Computed values

KSbS₂ in C2/c, monoclinic ([010] axis strained uniaxially by -1.5%) was studied in MVS, where its computed smallest direct gap equals 2.207 eV. Experimentally, unstrained KSbS2 (C2/c) has a band gap of 1.67 eV (polycrystal, 300 K, database entry flagged as not calculated).

Within hybrid DFT (HSE06), B₂PAs in P4̄m2, tetragonal (-0.75% isotropic strain within the (100) plane) is found to have a lowest optical phonon at the zone centre (negative if imaginary) of 261.1 cm⁻¹.

Within DFT (PBEsol), ordered In₀.₂₅Ga₀.₂₅Al₀.₅Sb₀.₂₅As₀.₇₅ in Cm, monoclinic is found to have a longitudinal speed of sound in a polycrystal of 4.714 km/s, a transverse speed of sound in a polycrystal of 2.641 km/s and an elastic Debye temperature of 297.4 K.

Ga₂SrS₄ in I422, tetragonal was studied in rev-vdW-DF2, where its hole mass (harmonic mean over directions) equals 0.855 m_e.

Ga₄N₃P in P4̄3m, cubic was studied in DFT (r2SCAN), where its density equals 5.465 g/cm³, its mean distance to the nearest neighbour equals 2.034 Å, its lattice constant a equals 4.746 Å and its mean distance from the Ga site to its 4 nearest neighbours equals 2.059 Å.

HfTa₄VC₆ in P3̄m1, trigonal was studied in PET-OMAD-S (machine-learned potential), where its bulk modulus equals 289 GPa.

Within AM05, GaPd₂La in R3̄m, rhombohedral (fixed LaNi₂Ga cell) is found to have a density of states within about 0.2 eV of the Fermi level of 0.558 states/eV per atom and a mean Fermi velocity of 5.057 10⁵ m/s.

Within hybrid DFT (HSE06), InTi₂ in Cmcm, orthorhombic (-2.25% isotropic strain within the (001) plane) is found to have a density of states within about 0.2 eV of the Fermi level of 0.465 states/eV per atom, an energy relative to the unstrained cell of 17.27 meV/atom and a mean in-plane stress, positive in tension of -7.141 GPa.

Within DFT (r2SCAN), ordered In₀.₂₅Al₀.₇₅P₀.₂₅As₀.₇₅ in Pmm2, orthorhombic ([010] axis strained uniaxially by -1%) is found to have a longest distance from As to its first shell of neighbours of 2.603 Å and a mean transverse strain of 0.254 %.

Within DFT (r2SCAN), SnCSi in Imm2, orthorhombic (biaxially strained by +2.4% in the (001) plane, cell otherwise fixed) is found to have a mean distance to the nearest neighbour of 2.187 Å, a shortest distance from C to its first shell of neighbours of 2.058 Å and a longest distance from C to its first shell of neighbours of 2.267 Å.

WVCN in Amm2, orthorhombic (fixed NbWCN cell) was studied in DFT (PBEsol) (remark: doubtful), where its phonon-limited resistivity at 300 K equals 27 μΩ cm.

Rb2CaCd2O4 in C2/m was studied in MACE-MPA-0+D3(BJ) (machine-learned potential), where its formation energy equals -1.7 eV/atom.